DFT results

formula & symmetry & system & method & calculated bandgap energy [eV] & observed \\
\hline
NaLiTeSe & P3m1 & 2 + 2 superlattice & DFT-PBEsol & 0.00 & - \\
perovskite barium stannate & - & - & PBEsol+D3(BJ) & 0.74 & band gap 3.1 eV (perovskite) \\
SnPbSTe & Pm & 3 + 3 superlattice & DFT-PBE & 0.17 & - \\
wurtzite AlAs & P63mc & - & DFT-PBEsol & 1.61 & AlAs (cubic, F-43m): band gap 2.16 eV (indirect) \\
AlCdC₂Ni₆ & P4/mmm & 1/1 superlattice & LAK & 0.00 & - \\
PtNiSe₂ & - & nanosheet & DFT (LDA) & 0.00 & - \\
TiSnO4 & I-4m2 & 1 + 1 superlattice & hybrid DFT (HSE06) & 3.91 & - \\
TaVC & P3m1 & - & DFT-PBE & 0.00 & - \\
Sr₂ZrSnO₆ & P4/mmm & - & GW (G0W0@PBE) & 5.00 & - \\
Sr₂SeSO₆ & Pm & 1/1 superlattice & DFT-PBEsol & 3.75 & - \\
Ta₄NbVN₆ & P6̄ & 2/2 superlattice & DFT (LDA) & 0.00 & - \\
Pt & Fm-3m & - & LDA (VWN) & 0.00 & band gap 0 eV (a metal, no gap) \\
WSSe & - & sheet, two layers, parallel, Se over W & HSE06@PBE & 1.48 & - \\
InSe & - & sheet, two layers, parallel, Se over a hollow & HSEsol & 1.68 & - \\
MoWSi2C4 & P3m1 & 1 + 1 superlattice & LAK & 0.00 & - \\
LiAlS2 & P3m1 & - & GW (G0W0@PBE) & 3.19 & - \\